GGA-PBEsol predicts that Al2RhIr (P4/mmm, no. 123) (+2% biaxial strain in the (001) plane) has a mean density of states in a window of roughly ±0.2 eV centred on EF of 0.316 states/eV per atom, a mean Fermi speed of 4.072 10⁵ m/s, a strain-induced change in total energy of 12.28 meV atom⁻¹ and an average of the two in-plane principal stresses (tension taken as positive) of 7.430 GPa.

DFT-LDA predicts that WZrC (Pm, no. 6) (remark: doubtful: it includes the strain energy of another functional's geometry) has a formation energy of 0.0 eV atom⁻¹.

As measured, BN (P63/mmc) at ambient pressure has an optical gap of 5.96 eV (deep-UV photoluminescence). DFT-LDA predicts that BN (Fmm2, no. 42) (at 2 GPa) has a calculated bandgap energy of 3.0 eV.

GGA-PBEsol predicts that AlN (+0.8% uniaxial strain along [11-20]) has a strain-induced change in total energy of 0.629 meV atom⁻¹ and a uniaxial stress σ (positive in tension) of 2.486 GPa.

SevenNet-0 (machine-learned potential) predicts that ordered ZnS0.75Te0.25 (Cm, no. 8) has a mean atomic volume of 22 A^3/atom.

SevenNet-0 (machine-learned potential) predicts that GaIn2P3 (Imm2, no. 44) (on the lattice of In2GaAs3) (remark: without LO-TO splitting) has a highest-frequency Γ mode without LO–TO splitting of 296 cm-1.

r²SCAN gives Sn2CuAgNi4 (Pm, no. 6) (+4.5% shear strain between [001] and [010]) a mean density of states in a window of roughly ±0.2 eV centred on EF of 0.571 states/eV per atom.

Tersoff (force field) predicts that ordered Ge0.125Si0.875 (Pmm2, no. 25) (at 4 GPa) has a mean atomic volume of 20 A^3/atom.

GGA-PBEsol gives NbZr2HfO8 (I-4, no. 82) a mean atomic volume of 11 A^3/atom.

GGA-PBEsol gives Al6Ru4YEu (P6/mmm, no. 191) a mean atomic volume of 17 A^3/atom.

As measured, ZrGeO4 (I41/a) has a volume of 10.41 Å³/atom (diffraction). GGA-PBE predicts that ZrGeO4 (I41/a) has a mean atomic volume of 11 A^3/atom.

r2SCAN+D3(BJ) predicts that 1T-SnSe2 has a lowest Γ-point phonon frequency excluding acoustic modes (imaginary reported as negative) of 123.0 cm-1.